Computed values

Q: What does HISS give for manganese aluminum (P4/mmm, #123) (remark: doubtful; without LO-TO splitting)?
A: The maximum zone-center phonon frequency (no LO-TO splitting) is 286 1/cm.

Task: estimate the LDA result for Na₂HgSiTe₄ (I-42m, #121).
Answer: V/N 33.3 Å³ per atom

Task: estimate the PBEsol result for Ga₂SeSTe (Cc, #9) (remark: without LO-TO splitting).
Answer: maximum zone-center phonon frequency (no LO-TO splitting) 352 1/cm

Task: estimate the PBEsol result for GdIr₂Ga₂ (I4/mmm, #139).
Answer: vt (polycrystal) 2.048 km s⁻¹ and Debye temperature ΘD from the average sound velocity 263.3 K

Q: What does r2SCAN give for IrPSe (P2₁3, #198)?
A: The min. optical phonon freq. at Γ (imag. as negative) is 129.6 1/cm.

Q: What does SevenNet-l3i5 (machine-learned potential) give for V₂Ir₃Ga (P4/mmm, #123)?
A: The shear modulus (VRH average) is 33.77 GPa, the polycrystalline Young's modulus (Hill) is 96.23 GPa, the elastic stiffness c11 is 322.4 GPa, the elastic stiffness c12 is 132.4 GPa, the elastic stiffness c13 is 181.3 GPa and the elastic stiffness c33 is 291.9 GPa.

Q: What does PBEsol give for CoPb₂I₆ (C2/m, #12) (remark: doubtful: it includes the strain energy of another functional's geometry)?
A: The formation energy is -0.57 eV per atom.

Task: estimate the r2SCAN result for Ta₅Pt₂ (I4/mmm, #139).
Answer: calculated bandgap 0.00 eV

Task: estimate the PBEsol result for AuGeAs2 (C2/m) (-0.75% biaxial strain in the (010) plane) (remark: without LO-TO splitting).
Answer: maximum zone-center phonon frequency (no LO-TO splitting) 223 1/cm

Q: What does HSE06 give for NaCl-type rubidium hydride?
A: The calculated bandgap is 3.93 eV.
Measurements on it find an optical gap of 4.91 eV (at an unstated temperature, by optical transmission).

Q: What does r2SCAN give for AuAl (P2₁3, #198) (on the lattice of PdAl) (remark: without LO-TO splitting)?
A: The maximum zone-center phonon frequency (no LO-TO splitting) is 342 1/cm.

Task: estimate the SCAN+rVV10 result for CdZn₄S₄Se (I-4m2, #119).
Answer: calculated bandgap 2.06 eV

Task: estimate the HSE06+D3 result for copper(I) dicyanamide (Cmcm, #63).
Answer: calculated min. direct gap 4.137 eV

Q: What does PBEsol give for CaAl₂Te₂Se₂ (Pnc2, #30)?
A: The min. optical phonon freq. at Γ (imag. as negative) is 48.32 1/cm, the average high-frequency dielectric constant is 7.474 and the long-wavelength refractive index n∞ averaged over polarisation directions is 2.734.

Task: estimate the HSE06 result for Ta2Hf5 (I4/mmm).
Answer: V/N 21.6 Å³ per atom

Task: estimate the PET-OMAD-S (machine-learned potential) result for aluminum arsenate (Cmcm, #63).
Answer: shear modulus (VRH average) 72.03 GPa, polycrystalline Young's modulus (Hill) 175.7 GPa, Voigt-Reuss-Hill Poisson ratio ν_VRH 0.219, longitudinal wave velocity of the polycrystalline aggregate 6.809 km s⁻¹, vt (polycrystal) 4.083 km s⁻¹ and Debye temperature ΘD from the average sound velocity 611.7 K